Calculated properties

Crystal & Symmetry & measured & Functional & Remark & Result \\
\hline
O6 P1 V1 Zn1 & #8 & - & M06-SX & - & theoretical smallest direct gap 4.768 eV \\
Cs6 F2 O8 S1 Te1 & #216 & - & GLLB-SC & - & theoretical smallest direct gap 5.345 eV \\
Ba1 Pd1 Sn3 & #107 & a = 4.879 Å (X-ray powder diffraction) & r2SCAN & - & cell parameter a 4.920 Å; lattice parameter c 11.28 Å; density ρ 7.297 g/cm^3; mean nearest-neighbour (NN) spacing 2.873 Å \\
Mo6 Si1 Sn1 & #123 & - & PET-MAD-S 1.6 (machine-learned potential) & - & arithmetic mean of the Voigt and Reuss shear moduli 62.89 GPa; isotropic Young's modulus in the Voigt–Reuss–Hill (VRH) scheme 171.3 GPa; C11 284.3 GPa; C12 170.8 GPa; C13 163.3 GPa; C33 296.6 GPa \\
Ga1 Nb1 O6 Pb2 & #225 & - & PBEsol & - & directional harmonic mean hole mass ⟨1/mh*⟩⁻¹ 0.450 m_e \\
MnCo4Al2Ga & Pmmm & - & PET-OMat-S (machine-learned potential) & - & V/N 12 Å3/atom \\
Al5 Rh2 Ti1 & #10 & - & MACE-MPA-0 (machine-learned potential) & - & arithmetic mean of the Voigt and Reuss shear moduli 54.83 GPa; isotropic Young's modulus in the Voigt–Reuss–Hill (VRH) scheme 145.7 GPa; Poisson's ratio (Voigt–Reuss–Hill average) 0.328; vL (polycrystal) 6.246 km/s; transverse wave speed cT in a polycrystalline solid 3.159 km/s; Debye characteristic temperature from elastic data 430.6 K \\
Br1 Cr1 I2 & #63 & - & r2SCAN & not the ground state & directional harmonic mean hole mass ⟨1/mh*⟩⁻¹ 1.500 m_e; highest spin moment of any atom 3.138 μB \\